Simulation summary

DFT (PBE) gives AgAuLi2O4Pd2 (space group Pmm2) (biaxially strained by +2% in the (100) plane) a volume of 13.2 Å³ per atom. DFT-LDA gives intermetallic Cu5NiSn2 (space group Amm2) (biaxially strained by -3% in the (010) plane) a volume of 12.9 Å³ per atom. PBE+D3(BJ) gives Li2Pb2Mg2O5 (space group P-3m1) a volume of 11.8 Å³ per atom. rev-vdW-DF2 predicts that ordered Sn0.75Ge0.25O (space group C2/m) (pressure: 1.5 GPa) has a volume of 16.6 Å³ per atom. MACE-MPA-0 (machine-learned potential) gives O4SZn (space group F-43m) a volume of 20.6 Å³ per atom. When O4SZn (Pnma) is measured, the volume is 11.55 Å³/atom (diffraction). PET-OMAD-S (machine-learned potential) gives alpha-BMo (biaxially strained by -1.6% in the (001) plane) a volume of 10.0 Å³ per atom. Measurements on unstrained BMo (I41/amd) find a volume of 10.23 Å³/atom (diffraction). DFT (PBE) predicts that Y2Sc2InN5 (space group I4/mmm) (+0.5% biaxial strain in the (001) plane) has a volume of 13.3 Å³ per atom. SevenNet-0+D3(BJ) (machine-learned potential) gives Sc5AlN6 (scandium aluminum nitride) (space group C2/m) (+1% [100] uniaxial strain) a volume of 10.7 Å³ per atom.